DFT results

* scandium(III) oxide (Sc<sub>2</sub>O<sub>3</sub>) (R-3c, #167): MACE-MPA-0 (machine-learned potential) average volume per atom 12 A^3/atom; vs expt.: Sc2O3 (Ia-3): volume = 11.89 Å³/atom (296 K, diffraction)
* MgBeSn2As4 (I-4): mBEEF average volume per atom 25 A^3/atom